Simulation summary

mBJ gives NiMg₄O₅ (space group C2/m) a largest atomic spin magnetic moment of 1.772 μB.
TASK gives Eu₂CN₂Cl₂ (space group C2/m) a largest atomic spin magnetic moment of 6.626 μB.
DFT-HSE06 gives CoMg₂As₂O₈ (space group P1̄) a largest atomic spin magnetic moment of 2.717 μB.
LAK gives IrLi₃O₄ (space group P1̄) a largest atomic spin magnetic moment of 1.224 μB.
PBEsol+U gives β-CrAsO₄ a largest atomic spin magnetic moment of 2.869 μB.
Experimentally, Cr2ReO6 (P42/mnm) has an ordered moment of 1.63 μB (for Cr, 2 K, neutron powder diffraction). DFT-PBEsol gives Cr₂ReO₆ (space group P4₂/mnm) a largest atomic spin magnetic moment of 2.380 μB.
DFT-r2SCAN predicts that double perovskite InOsCa₂O₆ (remark: not the ground state) has a largest atomic spin magnetic moment of 1.631 μB.
DFT-PBEsol predicts that a Tl_{Mo}⁰ center (5-fold site) in Mo₂TlO₂Cl₇ (space group P1̄) (24 atoms per supercell) (remark: doubtful: the result may have an error that comes from the set-up or the analysis) has a largest atomic spin magnetic moment of 0.313 μB.
OFR2 gives a sheet of MgNi3F8 (space group R-3m) (2 layers) a largest atomic spin magnetic moment of 1.693 μB.
PBEsol+D3(BJ) gives Mg6Cd9BiSe14 (space group Cm) a largest atomic spin magnetic moment of 0.186 μB.
HISS gives RhTaBaO₆ (space group P312) a largest atomic spin magnetic moment of 1.215 μB.
DFT (LDA) predicts that VH₄O₂Cl₂ (space group C2/m) (remark: not the ground state) has a largest atomic spin magnetic moment of 3.058 μB.